Simulation summary

## GaBAsP [R3m], +0.75% axial strain in the [1-100] direction
rev-vdW-DF2 results
V/N: 17.2 Å^3/atom

## Na2SeO [P-6m2], 10 GPa
PET-MAD-S 1.6 (machine-learned potential) results
V/N: 15.2 Å^3/atom

## ordered Mg0.5Zn0.5O [P-3m1]
PBEsol results
V/N: 9.5 Å^3/atom

## PbGe2C [P3m1], 4 GPa
rev-vdW-DF2 results
V/N: 18.4 Å^3/atom

## Sr2TiTaO6 [P4/mmm]
PBE+U results
V/N: 13.0 Å^3/atom

## cubic barium stannate
LDA results
V/N: 13.7 Å^3/atom
experiment: volume 13.87 Å³/atom (diffraction)

## Al2CS [R3m], under biaxial strain of -1.2% in the (0001) plane
MACE-MPA-0 (machine-learned potential) results
V/N: 15.3 Å^3/atom

## MgSiO3 (magnesium metasilicate) [R32], +2.4% axial strain in the [1-100] direction
PBE results
V/N: 9.0 Å^3/atom
experiment: unstrained MgSiO3 (Pbca): volume 10.39 Å³/atom (diffraction)